First-principles data

r2SCAN gives antiperovskite Lu3InN an E_f of -1.1 eV/atom. r2SCAN+rVV10 gives CsAsSO6 (space group #63) an E_f of -1.6 eV/atom. r2SCAN gives Li3CdNb2O4 (space group #166) an E_f of -2.1 eV/atom. r2SCAN predicts that K2Pt3Se4 (space group #69) has an E_f of -0.8 eV/atom. PBE gives Y3Ge4 (space group Cmcm) (no spin) an E_f of -0.8 eV/atom. r2SCAN predicts that Rb2Au3 (space group #71) has an E_f of -0.3 eV/atom. r2SCAN predicts that LaRuC2 (space group Amm2) has an E_f of -0.2 eV/atom. r2SCAN gives YMn3B2 (space group P6/mmm) an E_f of -0.3 eV/atom. r2SCAN predicts that Cs3Au4Ga (space group #59) has an E_f of -0.3 eV/atom. r2SCAN+U predicts that CsBiCoO4 (space group #1) has an E_f of -1.2 eV/atom. r2SCAN gives Cs2KMoF6 (space group #225) an E_f of -3.0 eV/atom. r2SCAN predicts that NiVN (space group #156) has an E_f of -0.7 eV/atom. r2SCAN predicts that KIn4S5 (space group #12) has an E_f of -0.8 eV/atom. r2SCAN0 gives PbCl2-type BaBrCl (space group Pnma) an E_f of -2.8 eV/atom. r2SCAN0 gives tetragonal YOF (space group P4/nmm) an E_f of -4.3 eV/atom. Experimentally, YOF (R-3m) has a formation enthalpy of -1235 kJ/mol, or -4.266 eV/atom (powder, 298 K, oxide melt drop solution calorimetry). r2SCAN gives NiTeSe (space group #14) an E_f of -0.3 eV/atom. r2SCAN gives PtAgPb (space group Cmcm) an E_f of -0.1 eV/atom. r2SCAN gives WFe2 (space group #194) (non-spin-polarized) an E_f of 0.4 eV/atom. r2SCAN predicts that Sr(N3)2 (space group #227) has an E_f of -0.1 eV/atom. In the lab, Sr(N3)2 (Fddd) shows a formation enthalpy of 1.7 kcal/mol. r2SCAN+D4 gives S3O4F6 (space group #1) an E_f of -1.6 eV/atom. r2SCAN+rVV10 predicts that Rb2Au3As2 (space group #164) has an E_f of -0.4 eV/atom. r2SCAN+rVV10 gives Ta2BSe2 (space group #166) an E_f of -0.8 eV/atom. r2SCAN gives Li3AsF6 (space group #2) an E_f of -2.8 eV/atom. r2SCAN+U gives Fe2Mo3O12 (space group #155) an E_f of -1.8 eV/atom. As measured, Fe2Mo3O12 (P21/c) has a formation enthalpy of -2937 kJ/mol. r2SCAN gives TiW2 (space group #139) an E_f of 0.0 eV/atom. HSEsol predicts that KAg2As (space group I41/amd) has an E_f of -0.1 eV/atom. optB86b-vdW predicts that GaSiS (space group #166) has an E_f of -0.4 eV/atom. r2SCAN+U predicts that FeF2 (space group #12) has an E_f of -2.5 eV/atom. Measurements on FeF2 (rutile, P42/mnm) find a formation enthalpy of -2.43 eV/atom. r2SCAN gives EuThRh2H6 (space group #225) an E_f of -0.6 eV/atom. r2SCAN+rVV10 predicts that Fe2CoIr (space group #225) has an E_f of -0.2 eV/atom. r2SCAN+rVV10 predicts that CaSiO2(OH)2 (space group #108) has an E_f of -2.4 eV/atom. r2SCAN+rVV10 gives half-Heusler LiMgAs an E_f of -0.9 eV/atom.